rVV10+U run on cubic cesium hexabromouranate(IV) (Fm-3m), (111)-oriented surface, 6.4 Å thin film finished: largest spin moment on one atom = 1.906 μB
r2SCAN+rVV10 run on rhombohedral CuAgF6 (R-3) finished: largest spin moment on one atom = 1.070 μB
r2SCAN meta-GGA run on rhombohedral ZnGdPO(11-20) surface (R-3m), 5.8 Å thin film finished: largest spin moment on one atom = 6.914 μB
rVV10 run on monoclinic LiH3O2 (C2/m), neutral vacancy on the H sublattice (site 2 of 2), periodic cell with 48 atoms (remark: doubtful: two programs disagree under rVV10) finished: largest spin moment on one atom = 0.269 μB
HISS run on monoclinic Gd2OS2(010) surface (P21/c), 10.4 Å thin film finished: largest spin moment on one atom = 6.935 μB
HSE06 hybrid DFT run on orthorhombic CrSeI (Pmmn), 2D slab, 1 ML finished: largest spin moment on one atom = 3.134 μB
DFT-LDA run on Mg2VI6 (C2/m) finished: largest spin moment on one atom = 2.539 μB
r2SCAN+D4 run on trigonal CuSrO6I(11-20) surface (P312), 5.1 Å thin film finished: largest spin moment on one atom = 0.000 μB
SOGGA run on tetragonal NdCeMg4Si4 (I4/mmm) finished: largest spin moment on one atom = 3.068 μB, energy of mixing from Mg2CeSi2 and Mg2NdSi2 in the P4/mmm structure = 22.01 meV/atom
SOGGA run on orthorhombic lithium manganese(III) oxide (Fddd) finished: largest spin moment on one atom = 3.448 μB; vs experiment: LiMnO2 (Pmmn): ordered moment = 3.69 μB (for Mn, 11 K, neutron powder diffraction)
HSE06 hybrid DFT run on monoclinic MnTiO4(001) surface (P2/c), 4.9 Å thin film (remark: not the ground state) finished: largest spin moment on one atom = 2.654 μB
r2SCAN+rVV10 run on hexagonal CsVCl3 (P63/mmc), (11-20) surface, 10.8 Å film (remark: not the ground state) finished: largest spin moment on one atom = 2.622 μB